Calculated properties

Crystal  Symmetry  Theory  Result  lab value
Pu₃BaK₄O₁₂  Im3̄m, cubic  HSE06  calculated least direct gap 2.21 eV  -
TiCs₃OF₅  I4mm, tetragonal  HSE06  calculated least direct gap 6.16 eV; calculated band gap with spin-orbit coupling 6.15 eV  -
Tl2ThF6  P-62m  HSE06  calculated least direct gap 4.77 eV; calculated band gap with spin-orbit coupling 4.61 eV; calculated least direct gap with spin-orbit coupling 4.61 eV  -
SnPb₃Br₈  R3̄m, rhombohedral  HSE06  calculated least direct gap 2.94 eV; calculated band gap with spin-orbit coupling 2.49 eV; calculated least direct gap with spin-orbit coupling 2.53 eV  -
C12H16N6O6  P21/c  HSE06  calculated least direct gap 3.05 eV; calculated band gap with spin-orbit coupling 3.05 eV  -
C₁₀H₁₂O₄  P2₁/c, monoclinic  HSE06  calculated least direct gap 7.05 eV; calculated band gap with spin-orbit coupling 6.99 eV  -
C₁₆H₁₄F₂N₂O₂  P1̄, triclinic  HSE06  calculated least direct gap 4.54 eV; calculated band gap with spin-orbit coupling 4.52 eV  -
CeRb₃F₆  Fm3̄m, cubic  r2SCAN+U  calculated least direct gap 1.34 eV  -
Ac(OH)2Cl  P21/m  HSE06  calculated least direct gap 6.39 eV; calculated band gap with spin-orbit coupling 6.31 eV; calculated least direct gap with spin-orbit coupling 6.31 eV  -
alpha-SrGeO₃  -  GW (G0W0 from r2SCAN)  calculated least direct gap 6.49 eV; quasiparticle weight at valence top 0.78; quasiparticle weight at conduction bottom 0.85; calculated band gap with spin-orbit coupling 6.43 eV; calculated least direct gap with spin-orbit coupling 6.49 eV  band gap = 5.2 eV (optical transmission); SrGeO3 (cubic perovskite, Pm-3m): smallest direct gap = 3.5 eV
NpNa₂CsO₅  Immm, orthorhombic  r²SCAN  calculated least direct gap 1.26 eV; calculated band gap with spin-orbit coupling 0.87 eV  -
TlPbYBr6  P-31c  HSE06  calculated least direct gap 4.32 eV; calculated band gap with spin-orbit coupling 3.57 eV; calculated least direct gap with spin-orbit coupling 3.57 eV  -
rutile SnO₂  P4₂/mnm, tetragonal  GW (G0W0 from r2SCAN)  calculated least direct gap 3.31 eV; quasiparticle weight at valence top 0.77; quasiparticle weight at conduction bottom 0.84; calculated band gap with spin-orbit coupling 3.32 eV; calculated least direct gap with spin-orbit coupling 3.32 eV  band gap = 3.6 eV (n-type), band gap = 3.5 eV (approximate)
Pd₂OF₃  Pm, monoclinic  HSE06  calculated least direct gap 1.22 eV  -
ScBi₃Se₆  P2₁/m, monoclinic  HSE06  calculated least direct gap 1.43 eV; calculated band gap with spin-orbit coupling 0.55 eV; calculated least direct gap with spin-orbit coupling 0.79 eV  -
FeCuCl₄  P4̄2c, tetragonal  HSE06  calculated least direct gap 1.96 eV  -